DFT results

compound	space group	method	V/N [Å³/atom]	observed
PuSi	Pnma	r2SCAN	22	volume = 21.85 Å³/atom (diffraction)
URhSi	Pnma	r2SCAN	18	-
Li2PdIn	F-43m	r2SCAN	16	-
C17H18N2O2	P-1	r2SCAN+rVV10	9	-
Sr3Ga4Si2	C2/m	r2SCAN	24	-
TaPd12Sn3	P4/mmm	r2SCAN	16	-
CoPd2Sn6	P21/c	r2SCAN	21	-
TaRhZn	P63/mmc	r2SCAN	15	-
Cu2PtAl	I-4m2	r2SCAN	13	-
Mo2RuPd	I4/mmm	r2SCAN	15	-
(N2H5)2(C2N8)	P-1	r2SCAN+rVV10	9	-
LaMg2Si2	P4/mmm	r2SCAN	22	-
ordered LaGa0.5Al0.5	P4/mmm	r2SCAN	27	-
SrGa4O7	Pmn21	r2SCAN	14	SrGa4O7 (C2/c): volume = 14.11 Å³/atom (diffraction)
ordered Ta1.5Nb1.5Rh	R32	r2SCAN	17	-
Mg3NiCu2	Cmmm	r2SCAN	15	-
K3Tb2ErO6	C2/m	r2SCAN	16	-
KEuGe2O6	C2/c	r2SCAN	15	volume = 14.78 Å³/atom (293 K, diffraction)
SrCaTe4	P4/nbm	r2SCAN+rVV10	33	-
eta-carbide W4Co2C	-	r2SCAN	13	-
CuIBr5	P-1	r2SCAN+rVV10	34	-
K2MgRuH6	P-3m1	r2SCAN	15	-
Ti2S3	P21/m	r2SCAN	18	-
Ba4S	Pm-3m	r2SCAN+rVV10	52	-
Cs2Ni3S4	Fmmm	r2SCAN	25	-
Ba4Sr3Ca2	C2/m	r2SCAN	57	-
BiMnSe2Cl	C2/m	r2SCAN+rVV10	25	-
Ba2Mg16Ga	R3m	r2SCAN	26	-
Ti2Ta4C3As3	C2/c	r2SCAN	14	-
SrMgPd2Ga4	R-3m	r2SCAN	20	-
Hf5Fe4Zn	P4/mmm	r2SCAN	16	-
SrSbS2F	P-1	r2SCAN+rVV10	22	-